| compound | space group | system | functional | remark | result | measured |
|---|---|---|---|---|---|---|
| vacancy-ordered double perovskite Cs2TeCl6 (111) | - | 6.2 Å slab | PBEsol | - | calculated minimum vertical band gap 3.032 eV | - |
| In2Fe9GeC3 | P-3m1 | - | PBEsol | - | electronic DOS in a window of about ±0.4 eV centered on the Fermi energy 1.044 states/eV per atom; spin polarization near EF -34.11 %; largest local spin magnetic moment μ_spin 1.173 μB; E_mix (ref. Fe3InC and Fe3GeC, both Pm-3m) 3.893 meV per atom | - |
| ordered W0.5Mo0.5Si2 (100) | C2/m | 3.9 Å slab | PBEsol | - | ⟨dNN⟩ 2.492 Å; slab thickness d between the centres of the outermost atoms 2.454 Å; minimum distance between any two atoms 2.453 Å | - |
| epsilon-SnCu3 (100) | Pmmn | 8.5 Å slab | PBE+D3(BJ) | - | calculated Eg 0.00 eV | bulk SnCu3 (Cmcm): band gap = 0 eV (metallic, no gap) |
| 2H-TaS2 | - | freestanding sheet, number of layers: 2 | PBE+D3(BJ) | - | cleavage energy 0.58 J/m² | - |
| Al2B2N3P | Cm | - | r²SCAN | - | electronic DOS in a window of about ±0.2 eV centered on the Fermi energy 0.198 states/eV per atom | - |
| beta-BiKS2 | - | - | PBE | - | volume per atom 27.9 Å3/atom | volume = 27.18 Å³/atom (293 K, diffraction) |
| WTi7C4 | R3m | B atom occupying a C lattice site (next to 6 Ti), site fraction 1/8 | PBEsol | - | substitutional energy 1.30 eV | - |
| Zn2SeTe | P3m1 | under +3% of biaxial strain in the (0001) plane | optB88-vdW | - | calculated width of the largest electronic gap close to EF 0.456 eV; calculated energy gap between occupied and unoccupied states 0.456 eV | unstrained ZnSe0.5Te0.5 (alloy, F-43m): band gap = 2.3 eV |
| α-quartz SiO2 | P3221 | - | PBE+D3(BJ) | - | calculated Eg 6.75 eV | band gap = 9.0 eV (quartz, approximate) |
| BiCu4AsP2S4 | Pm | - | PBEsol | - | volume per atom 19.1 Å3/atom | - |
| ZrSSe | P3m1 | freestanding sheet, number of layers: 3 | HSE06@PBE | - | calculated Eg 1.49 eV | ZrSSe (P-3m1): band gap = 1.46 eV (single crystal, n-type, approximate) |
| HfZr2AlC4 | Pmmm | neutral Zr-on-Hf antisite, 32-atom cell, from the pure elements | rSCAN | doubtful: it includes the strain energy of another functional's geometry | formation energy E_f 0.25 eV | - |
| PtZrSi2 (100) | Pmn21 | 6.1 Å slab | rev-vdW-DF2 | - | electronic DOS in a window of about ±0.2 eV centered on the Fermi energy 0.499 states/eV per atom | - |
| GaSn7Ge8 | P-4m2 | far pair | r²SCAN | doubtful | electronic DOS in a window of about ±0.4 eV centered on the Fermi energy 0.182 states/eV per atom | - |
| D019 Al3La | - | - | WC | - | calculated Eg 0.00 eV | - |